Simulation summary

When tetragonal TaNb2C3 (I4/mmm) is calculated with PET-MAD-S 1.6 (machine-learned potential) (remark: without LO-TO splitting), the highest zone-center phonon is 559 cm⁻¹.

When cubic boron arsenide is calculated with DFT (PBEsol) (remark: without LO-TO splitting), the highest zone-center phonon is 691 cm⁻¹. When it is measured, the highest zone-centre phonon is 698 cm⁻¹ (zinc blende, single crystal, 294 K, Raman spectroscopy).

We ran DFT (PBEsol) on alpha2-Ti3Ga (+0.75% biaxial strain in the (0001) plane) (remark: without LO-TO splitting) and found that its highest zone-center phonon is 283 cm⁻¹.

We ran revPBE+D3(BJ) on 1T-tin disulfide (remark: without LO-TO splitting) and found that its highest zone-center phonon is 338 cm⁻¹. In the lab, SnS2 (P-3m1) shows a highest zone-centre phonon of 339 cm⁻¹ (single crystal, room-temperature far-infrared reflectivity).

We ran r2SCAN meta-GGA on trigonal Ga2AlP2Sb (P3m1) (remark: without LO-TO splitting) and found that its highest zone-center phonon is 397 cm⁻¹.

When hexagonal lithium bismuthide (P6_3/mmc) is calculated with DFT (PBE) (remark: without LO-TO splitting), the highest zone-center phonon is 397 cm⁻¹.

When tetragonal ThAu2Ge2 (P4/nmm) is calculated with SevenNet-0 (machine-learned potential) (remark: doubtful: it relaxed to a cell whose proportions differ from the given one's by over 8%; without LO-TO splitting), the highest zone-center phonon is 244 cm⁻¹.

We ran MACE-MPA-0 (machine-learned potential) on a two-dimensional structure of TiSnS4 (remark: without LO-TO splitting) and found that its highest zone-center phonon is 299 cm⁻¹.